Crystal & Symmetry & System & Method & Volume [Å^3/atom] & measured \\
\hline
HfS2 & P21/c & - & GGA-PBEsol & 19 & - \\
tetragonal Ba$_2$Ag$_2$SeTeF$_2$ & P4mm, No. 99 & - & HSE & 24 & - \\
PtSeTe & P-3m1 & -2.25% uniaxial strain along [1-100] & HSE06+D3(BJ) & 21 & - \\
tetragonal Li$_2$NaAuO & P4/mmm, No. 123 & - & LDA & 14 & - \\
rhombohedral PbAl$_4$Sb$_4$S & R3m, No. 160 & - & HISS & 30 & - \\
orthorhombic Mg$_2$PtO$_4$ & Cmmm, No. 65 & - & r²SCAN & 11 & - \\
hexagonal Ti$_6$PdSn$_2$ & P-62m, No. 189 & - & HSE & 18 & - \\
orthorhombic In$_3$PAs$_2$ & Imm2, No. 44 & - & LDA & 26 & - \\
tetragonal Y$_2$CoPtB & P4/mmm, No. 123 & +3% biaxial strain in the (110) plane & MACE-MPA-0 (machine-learned potential) & 19 & - \\
hcp iridium & - & +1.2% biaxial strain in the (11-20) plane & optB88-vdW & 15 & unstrained Ir (Fm-3m): volume = 14.15 Å³/atom (diffraction) \\
tetragonal Pt$_2$AuIn & P4/mmm, No. 123 & - & MS1 & 16 & - \\
tetragonal VPd$_2$Au & P4/mmm, No. 123 & -0.75% uniaxial strain along [100] & GGA-PBEsol & 15 & - \\